Computed values

- Li₃Pd₂Cu (P3̄m1): r²SCAN density 6.08 g/cm³, cohesive energy 3.05 eV/atom, states at Fermi level 0.304 per eV per atom
- KSnH₃ (Cm): r2SCAN+rVV10 volume 20.0 Å³/atom
- Lu₂ReTc₃ (P6₃/mmc): r²SCAN volume 17.7 Å³/atom
- Ni₃Pt₂AgGaTe₂ (I4mm): r²SCAN energy of formation -0.23 eV/atom
- LaAgZnAsP (P3m1): r²SCAN static permittivity 26.4
- Mg₃InSb₃ (C222₁): DD-RSH-CAM with spin-orbit coupling calculated excess of the least direct gap over the band gap by DD-RSH-CAM 0.00 eV
- Cs₂TeO₃ (cesium tellurite) (P321): r2SCAN+rVV10 net moment 0.00 μB/atom
- Y2Se3 (Pnma): r2SCAN+rVV10 calculated band gap 0.69 eV
- Li₄AgI (R3̄m): r2SCAN+rVV10, for the best-conducting or the mean polarisation energy of the lowest plasmon for the best-conducting or the mean polarisation 3.22 eV
- RaGeO₃ (C2/c): r2SCAN+rVV10 energy of formation -2.48 eV/atom
- KOCN (potassium cyanate) (Ima2): r²SCAN electronic permittivity 2.29, lowest optical vibration at Γ 99 cm⁻¹, highest vibration at Γ, with the longitudinal shift 2256 cm⁻¹
- NiAs-type VP (P63/mmc): a learned potential, at 300 K with vibrations, on a structure that the potential relaxed and DFT didn't volume at 300 K with vibrations by a learned potential 13.40 Å³ per atom; vs observed: volume = 13.62 Å³/atom (diffraction)
- Ti2NbMo2 (I4/mmm): r²SCAN net moment 0.00 μB/atom
- TaO(PO₄) (tantalum oxyphosphate) (Imm2): HSE06 calculated band gap 5.16 eV
- PbBiO₂Cl (I4mm): r2SCAN+rVV10 volume 19.1 Å³/atom; vs observed: PbBiO2Cl (Cmcm): volume = 19.49 Å³/atom (diffraction)
- zinc-blende cadmium selenide: HSE06 calculated least direct gap 1.49 eV; vs observed: band gap = 1.7 eV (sphalerite, 300 K, direct)
- RuAsP (Pmn2₁): vdW-DF3-opt2 volume 15.7 Å³/atom
- Gd2S3-type scandium oxide (Pnma): GW (G0W0@r2SCAN) calculated band gap 4.53 eV; vs observed: Sc2O3 (Ia-3): band gap = 6.3 eV
- Y4RuGa (P21/m): r²SCAN net moment 0.00 μB/atom
- SrMg₂Sb₂ (P3̄m1): a calculation of masses (PBEsol's bands fitted to HSE06's, without spin-orbit coupling) assured density-of-states mass of the electrons in HSE06 1.06 mₑ
- CsLa2Te3 (R3m): PBEsol phonon-limited resistivity at 300 K along the best direction 54.73 μΩ cm, ratio of the highest to the lowest resistivity by direction 68.87, phonon-limited resistivity at 77 K by Ziman's formula 17.37 μΩ cm, rise of the phonon-limited resistivity with temperature at 300 K 0.34 % per K, Drude lifetime of the electrons at 300 K 11.5 fs, plasma energy in PBEsol 2.29 eV
- MgAgAs-type YAuPb: r2SCAN with spin-orbit coupling mean spin splitting at the Fermi level in r2SCAN 73 meV
- LiSr₂IrH₆ (Fm3̄m): r²SCAN volume 11.6 Å³/atom
- RaBaNi₂O₆ (P6̄m2): Slack's formula on r2SCAN+U's elastic constants lattice thermal conductivity at 300 K by Slack's formula 1.3 W/(m K)